Experimentally, Mn (I-43m) has a volume of 12.20 Å³/atom (diffraction). With LDA, we obtain for Mn in R-3m a volume of 10.1 Å³ per atom.
Calculations on V3S2Se3Te in Cm with HSE06+D3(BJ) yield a volume of 18.7 Å³ per atom.
Calculations on Sc2N in P-3m1 (on the lattice of Sc2O) with LAK yield a calculated band gap of 0.00 eV.
Calculations on Ba3Ti2Te6 in I4/mmm, No. 139 with MACE-MPA-0 (machine-learned potential) yield an elastic constant C44 of 6.65 GPa, a Poisson's ratio (Hill average) of 0.330, a longitudinal speed of sound in a polycrystal of 3.012 km/s, a transverse speed of sound in a polycrystal of 1.517 km/s and an elastic Debye temperature of 152.6 K.
Calculations on Al3P2As in P63mc, No. 186 with r2SCAN yield a volume of 21.3 Å³ per atom.
Calculations on hexagonal MoP with HSE06 yield a density of states within about 0.4 eV of the Fermi level of 0.311 states/eV per atom.
With r2SCAN, we obtain for MnReAl10 in Imm2, No. 44 a volume of 14.4 Å³ per atom.
Calculations on MgSn2 in R32, No. 155 with r2SCAN yield a volume of 24.9 Å³ per atom.
Calculations on CoNi2Ga3 in P4/mmm, No. 123 (external pressure of 2 GPa) with PBEsol yield a lowest optical phonon at the zone centre (negative if imaginary) of 110.9 cm⁻¹.
With PBEsol, we obtain for In6NP4As in P3m1 (at 2 GPa) (remark: without LO-TO splitting) a highest zone-center phonon frequency of 497 cm⁻¹.
With r2SCAN, we obtain for Zr2AuAg in Cmmm, No. 65 (remark: without LO-TO splitting) a highest zone-center phonon frequency of 207 cm⁻¹.
With r2SCAN+D3(BJ), we obtain for Ge3SeS5 in R3, No. 146 a density of 4.162 g/cm³, a mean distance to the nearest neighbour of 2.411 Å, a lattice constant a of 5.955 Å, a lattice constant c of 17.82 Å and a mean distance from the Ge site to its 6 nearest neighbours of 2.428 Å.
Calculations on Hg4MgZnSeTe5 in Cm, No. 8 with HSE06 yield a hole mass (harmonic mean over directions) of 0.130 m_e and an energy of mixing from Hg4Zn2SeTe5 and Hg4Mg2SeTe5 in the Cm structure of -9.732 meV/atom.
Calculations on AgAu in Pmma with PET-OMAD-S (machine-learned potential) (remark: without LO-TO splitting) yield a highest zone-center phonon frequency of 160 cm⁻¹.
Calculations on ZnBe4SSe4 in I-4m2 with PBEsol yield a volume of 17.3 Å³ per atom.
Calculations on ferroelectric LiTaO3 in R3c, No. 161 ((0001) in-plane biaxial strain of +4.5%, no out-of-plane cell relaxation) with vdW-DF-cx yield an energy relative to the unstrained cell of 33.76 meV/atom and a mean in-plane stress, positive in tension of 10.08 GPa.
With PBEsol, we obtain for CaBi2ZrO6 in R3, No. 146 (external pressure of 1.5 GPa) a static dielectric constant of 36.6.
Measurements on Be0.6Zn0.4O (alloy, wurtzite, P63mc) find a band gap of 5.01 eV. Calculations on Be3Zn2O5 in R3m, No. 160 with PBEsol yield a calculated smallest direct gap of 1.472 eV.
With N12, we obtain for AlCo2Ni in P4/mmm, No. 123 a net magnetic moment of 0.65 μB per atom.
Calculations on Ge5SSeTe3 in Cm (+2% biaxial strain in the (001) plane) with PET-OMAD-S (machine-learned potential) yield an energy relative to the unstrained cell of 3.376 meV/atom and a mean in-plane stress, positive in tension of 1.118 GPa.
With r2SCAN, we obtain for HfTaNbMo3 in Cmm2, No. 35 a volume of 17.1 Å³ per atom.
With N12, we obtain for CoAuP in P4/nmm, No. 129 (remark: doubtful: it relaxed to a cell whose proportions differ from the given one's by over 8%) a calculated band gap of 0.00 eV.
Calculations on ScAgMo2O8 in I-4m2, No. 119 (external pressure of 7.5 GPa) with r2SCAN yield a lattice constant a of 7.045 Å, a lattice constant c of 6.204 Å, a density of 5.099 g/cm³, a mean distance to the nearest neighbour of 1.831 Å and a mean distance from the Mo site to its 4 nearest neighbours of 1.761 Å.
Calculations on ordered Al0.5Ga0.5N in P4/nmm, No. 129 (periodic 4/4 multilayer) with PBEsol yield a volume of 8.9 Å³ per atom.
Measurements on Zr3N4 (cubic (c-Zr3N4), I-43d) find a band gap of 1.6 eV. With r2SCAN0, we obtain for Zr3N4 in C2/m, No. 12 a calculated band gap of 2.67 eV.
With MS0, we obtain for WNb2Al in P4/mmm, No. 123 a formation energy of -0.13 eV per atom.
With r2SCAN, we obtain for CsNa2CuO2 in I4/mmm (remark: doubtful) a hole mass (harmonic mean over directions) of 2.931 m_e.
With HISS, we obtain for Si7Ge9 in P3m1 (+2.4% uniaxial strain along [0001], other dimensions held) a calculated smallest direct gap of 1.422 eV, an energy relative to the unstrained cell of 7.983 meV/atom and a uniaxial stress, positive in tension of 4.915 GPa.
Calculations on CdO2 in Pa-3, No. 205 (in the unit cell of ZnO2) with PBEsol (remark: without LO-TO splitting) yield a highest zone-center phonon frequency of 1037 cm⁻¹.
With r2SCAN, we obtain for V4WCr in P4/mmm, No. 123 a density of 9.124 g/cm³, a mean distance to the nearest neighbour of 2.574 Å, a lattice constant a of 2.989 Å, a lattice constant c of 8.956 Å and a mean distance from the V site to its 14 nearest neighbours of 2.761 Å.
Calculations on ZnSiN2 in R-3m, No. 166 (uniaxially strained by +0.5% along [0001]) with PET-OMat-S (machine-learned potential) yield a volume of 8.8 Å³ per atom.
With PBEsol, we obtain for SrIn5Pd2 in Immm, No. 71 a formation energy of -0.49 eV per atom.